Computed values

1. YPtSn [P-62m]: PET-OMat-S (machine-learned potential) volume 22.0 Å³ per atom
2. Ti2Ta2CoRu3Al8 [Fmm2]: PET-OMat-S (machine-learned potential) volume 15.6 Å³ per atom
3. MgZr3Co2 [P4/mmm]: PET-OMat-S (machine-learned potential) volume 18.4 Å³ per atom
4. ThCu2P2 [P-3m1]: SevenNet-l3i5 (machine-learned potential) volume 18.1 Å³ per atom [expt.: volume = 18.18 Å³/atom (diffraction)]
5. layered perovskite Sr2MoO4 [I4/mmm]: PBEsol volume 13.7 Å³ per atom
6. V9Cu [Cmmm]: MACE-MPA-0 (machine-learned potential) volume 13.2 Å³ per atom
7. CuPSe [Pnma]: PBEsol volume 18.9 Å³ per atom
8. Zr2SSe3 [Pmn21]: rVV10 volume 25.7 Å³ per atom
9. V2W2B3C [Cm]: PET-OMAD-S (machine-learned potential) volume 9.4 Å³ per atom
10. Sc3MoN4 [P2/c]: PET-OMAD-S (machine-learned potential) volume 10.6 Å³ per atom
11. La3O8 [P-31m]: MACE-MPA-0 (machine-learned potential) volume 17.8 Å³ per atom
12. Ac4Cu2Ag2O4SeS3 [Fmm2]: MACE-MPA-0 (machine-learned potential) volume 20.0 Å³ per atom
13. MoCu4 [I4/mmm]: PET-OMat-S (machine-learned potential) volume 12.6 Å³ per atom
14. TaRh2Al [P4/mmm]: r²SCAN+SOC volume 14.4 Å³ per atom
15. La3PtCu [C2/m]: PET-OMAD-S (machine-learned potential) volume 26.9 Å³ per atom
16. Mo4Pd7Pt [C2]: PBEsol volume 14.6 Å³ per atom
17. MgCo2AsP [Fmm2]: r2SCAN volume 13.6 Å³ per atom
18. AlIn3Br12 [C2]: rev-vdW-DF2 volume 30.4 Å³ per atom
19. Sc4Cu3Ag3 [Amm2]: LDA volume 16.5 Å³ per atom
20. MoRh [P4/mmm]: PBEsol volume 14.3 Å³ per atom
21. Sr4Ga2SiGeN2 [Pm]: r2SCAN volume 23.3 Å³ per atom
22. Ti4C2AsP [P-6m2]: r²SCAN+SOC volume 12.9 Å³ per atom
23. CdHg2STe2 [Cmc21]: Stillinger-Weber (force field) volume 30.5 Å³ per atom
24. η-Mn3N2 [I4/mmm]: SevenNet-0 (machine-learned potential) (remark: not the ground state) volume 9.9 Å³ per atom